First-principles data

KTlAl₂F₈ (potassium thallium aluminum fluoride) (Cmmm), (001) biaxial strain, ε = +2% / PBEsol / lattice parameter a 7.322 angstrom / unit cell dimension b 7.322 angstrom / lattice parameter c 6.204 angstrom / volumetric mass density 4.488 g/cm^3 / ⟨d_NN⟩ 1.988 angstrom / d_min(K–first shell) 2.910 angstrom
3R-MoSSe (R3m), at 4 GPa / GFN1-xTB (tight binding) / atomic volume 17 Å3/atom
NbZr₂Ta₅Si₄ (niobium zirconium tantalum silicide) (Cmm2) / PBEsol / atomic volume 16 Å3/atom
HfTa₂TiSi₄ (hafnium tantalum titanium silicide) (Pmmm) / PBEsol / density of states within about 0.2 eV of the Fermi energy 0.482 states/eV per atom
SSeI₄ (Cmmm), external pressure of 0.5 GPa / rev-vdW-DF2 / lattice parameter a 10.80 angstrom / unit cell dimension b 10.91 angstrom / lattice parameter c 3.808 angstrom / volumetric mass density 4.580 g/cm^3 / ⟨d_NN⟩ 2.769 angstrom / d_min(I–first shell) 2.725 angstrom
WOS (Cmmm), +2% uniaxial strain along [100] / PBE / density of states within about 0.2 eV of the Fermi energy 0.325 states/eV per atom / strain-induced change in total energy 6.654 meV per atom / longitudinal stress in uniaxial tension (+) or compression (−) 7.388 GPa
CoAg (P-6m2) / WC (remark: doubtful: it includes the strain energy of another functional's geometry) / formation energy from the elements 0.5 eV per atom
NbMo₃Se₂Te₆ (Cm) / r2SCAN+rVV10 (remark: doubtful) / density of states within about 0.4 eV of the Fermi energy 0.307 states/eV per atom
spinel Sn₃N₄ / MACE-MPA-0 (machine-learned potential) (remark: without LO-TO splitting) / highest optical phonon frequency at Γ 646 cm^-1
GaAlP2 (Ima2) / MACE-MPA-0 (machine-learned potential) / formation energy from the elements -0.5 eV per atom
Sn₂Ge₂Se₃Te (Pm) / GLLB-SC / theoretical bandgap energy 0.7 eV
GdNiGa₂ intermetallic (Cmmm) / PET-OMat-S (machine-learned potential) (remark: without LO-TO splitting) / highest optical phonon frequency at Γ 269 cm^-1
ScBCO, nanosheet / HSE06 / theoretical lowest direct band-gap energy E_dir 1.208 eV
lonsdaleite Ge, uniaxially strained by +1% along [112̄0] / revPBE (remark: without LO-TO splitting) / highest optical phonon frequency at Γ 272 cm^-1 [experiment: unstrained Ge (4-layer polytype, P63/mmc): highest zone-centre phonon 299 cm⁻¹ (powder, Raman)]
La₂NiTiS₆ (lanthanum nickel titanium sulfide) (Fm3̄m) / PBE / density of states within about 0.2 eV of the Fermi energy 0.328 states/eV per atom
Ti₃NbNi₂Al₆ intermetallic (P2/m) / PBEsol / average distance from the Nb site to its 12 nearest neighbors 2.815 angstrom